When YScSi2O7 (C2) is calculated with HSE06, the calculated minimum direct band gap is 6.814 eV. When CdMgSe$_{2}$ (R3m, no. 160) is calculated with SevenNet-0+D3(BJ) (machine-learned potential), the mean atomic volume is 27.3 Å³ per atom. We ran rigid-ion Morse (force field) on Ba2SnTiO6 (P4/mmm) (+3% biaxial strain in the (001) plane) and found that its energy relative to the unstrained structure is 17.90 meV per atom and its mean biaxial stress (tension positive) is 6.764 GPa. We ran SevenNet-0 (machine-learned potential) on Ge$_{4}$Ni$_{3}$Pt (Pmc2$_{1}$, no. 26) (+4.5% [100] uniaxial strain) and found that its energy relative to the unstrained structure is 4.847 meV per atom and its σ$_{uniaxial}$ (tensile > 0) is 2.662 GPa. We ran HSE06 on an atomically thin sheet of Br$_{4}$LaNd (isotropic in-plane strain of +6%) (remark: doubtful: this k-mesh is coarse for a metal) and found that its vacuum work function is 3.77 eV. We ran LDA on GeO$_{4}$Zn$_{3}$ (R3m, no. 160) and found that its mean atomic volume is 11.9 Å³ per atom. When GaAlO3 (R3c) (-0.75% biaxial strain in the (0001) plane) is calculated with PBEsol, the energy relative to the unstrained structure is 1.839 meV per atom and the mean biaxial stress (tension positive) is -3.977 GPa. When Hf3Nb2WN6 (Cmmm) (at 10 GPa) is calculated with PBEsol, the maximum first-shell N–neighbour separation r$_{max}$ is 2.202 Å and the volumetric change is -2.908 %. We ran PW91 on Ge$_{4}$IrNiPt$_{2}$ (Pm, no. 6) (at 1.5 GPa) and found that its average DOS within approximately ±0.2 eV of the Fermi level is 0.322 states/eV per atom. We ran GW (G0W0 from PBE) on AsMg$_{3}$P (Pmm2, no. 25) ((010)-plane biaxial strain: -3%) and found that its calculated band gap is 1.58 eV. We ran PET-OMat-S (machine-learned potential) on Al$_{3}$Co (P4/mmm, no. 123) and found that its heat of formation is -0.27 eV/atom. As measured, Al3Co (phase not stated) has a formation enthalpy of -36.4 kcal/mol (298 K). We ran PBE on As$_{3}$BiS$_{12}$Zr$_{2}$ (Pm, no. 6) and found that its reciprocal of the direction-averaged inverse hole effective mass is 1.202 m_0. We ran PBEsol on GeO$_{8}$SiSn$_{2}$ (Pm, no. 6) ((001)-plane biaxial strain: +3%) and found that its m$_{e}$* is 0.21 m_0. We ran PBEsol on MgO$_{3}$Ti (C2/m, no. 12) ((001)-plane biaxial strain: +3%) and found that its mean atomic volume is 10.8 Å³ per atom. Measurements on unstrained MgO3Ti (R-3) find a volume of 10.25 Å³/atom (diffraction). We ran LDA on Co2NiCu (Cm) and found that its average DOS within approximately ±0.2 eV of the Fermi level is 1.188 states/eV per atom, its average Fermi velocity is 2.143 10⁵ m/s, its spin polarisation in the vicinity of the Fermi level is -67.08 % and its largest local magnetic moment (spin contribution) is 1.451 μ_B. When AgInO$_{6}$V$_{2}$ (P4/mmm, no. 123) (at 8 GPa) is calculated with PBE (remark: doubtful), the largest local magnetic moment (spin contribution) is 0.213 μ_B. When Ba2LaAg3O6 (P4/mmm) (+4.5% biaxial strain in the (110) plane, other dimensions held) is calculated with PBEsol, the mean nearest-neighbour distance is 2.272 Å, the distance from barium to the closest atom in its first coordination shell is 2.951 Å and the maximum first-shell Ba–neighbour separation r$_{max}$ is 3.108 Å. When GaInAsSb (R3m) is calculated with PET-OMat-S (machine-learned potential) (remark: without LO-TO splitting), the maximum zone-center phonon frequency (no LO-TO splitting) is 229 cm^-1. We ran r²SCAN on C (Fd-3m) (+1% biaxial strain in the (001) plane) (remark: without LO-TO splitting) and found that its maximum zone-center phonon frequency (no LO-TO splitting) is 1307 cm^-1. In the lab, unstrained C (diamond, Fd-3m) shows a highest zone-centre phonon of 1332.3 cm⁻¹ (Raman). When Ag (Fm-3m, no. 225) is calculated with LDA, the mean atomic volume is 16.3 Å³ per atom. In experiments on it, the volume is 16.87 Å³/atom (diffraction). When AlN$_{3}$ScY (P3m1, no. 156) (lattice fixed to that of ScInAlN$_{3}$) is calculated with PET-MAD-S 1.6 (machine-learned potential), the G$_{H}$ is 156.4 GPa, the polycrystalline Young's modulus (Hill) is 384.7 GPa, the C11 is 435.8 GPa, the C12 is 152.9 GPa, the C13 is 118.4 GPa and the C33 is 483.7 GPa. When Bi$_{2}$I$_{2}$P$_{2}$Sn (R3m, no. 160) is calculated with PBE+D3(BJ), the average DOS within approximately ±0.2 eV of the Fermi level is 0.581 states/eV per atom. We ran r²SCAN on K$_{3}$Nb$_{3}$Ni$_{2}$O$_{12}$ (P31m, no. 157) and found that its largest local magnetic moment (spin contribution) is 1.720 μ_B. We ran PW91 on LiLuO$_{2}$ (I4$_{1}$/amd, no. 141) and found that its heat of formation is -3.02 eV/atom. When Al$_{2}$Ga$_{2}$N$_{3}$P (Pm, no. 6) is calculated with PET-MAD-S 1.6 (machine-learned potential), the G$_{H}$ is 87.29 GPa and the polycrystalline Young's modulus (Hill) is 221.6 GPa. When AlGa$_{2}$N$_{4}$Y (Pm, no. 6) ((001)-plane biaxial strain: -1.6%) is calculated with PET-OMat-S (machine-learned potential), the energy relative to the unstrained structure is 5.299 meV per atom and the mean biaxial stress (tension positive) is -4.042 GPa. When SnSi3C4 (P-43m) (+1.6% uniaxial strain along [111]) is calculated with r²SCAN (remark: without LO-TO splitting), the maximum zone-center phonon frequency (no LO-TO splitting) is 798 cm^-1. We ran PBE+D3 on Al2AsSb (R3m) and found that its m$_{e}$* is 0.08 m_0. We ran PBEsol on Au$_{6}$Cs$_{4}$S$_{5}$ (P31m, no. 157) (-0.5% [11-20] uniaxial strain) and found that its avg. transverse strain ε$_{T}$ is 0.213 %. When Ni$_{3}$Sb (P6$_{3}$/mmc, no. 194) ((0001)-plane biaxial strain: +1%) is calculated with PET-OMAD-S (machine-learned potential), the energy relative to the unstrained structure is 2.054 meV per atom and the mean biaxial stress (tension positive) is 2.569 GPa. When Co$_{9}$NbTaTi (P4mm, no. 99) ((001)-plane biaxial strain: +1.6%) is calculated with PBEsol, the lattice strain perpendicular to the (001) planes is -1.581 %. We ran LDA on GeSc$_{2}$Se$_{2}$Te$_{2}$ (I-4m2, no. 119) ((001)-plane biaxial strain: -2.4%) and found that its energy relative to the unstrained structure is 16.06 meV per atom and its mean biaxial stress (tension positive) is -4.654 GPa.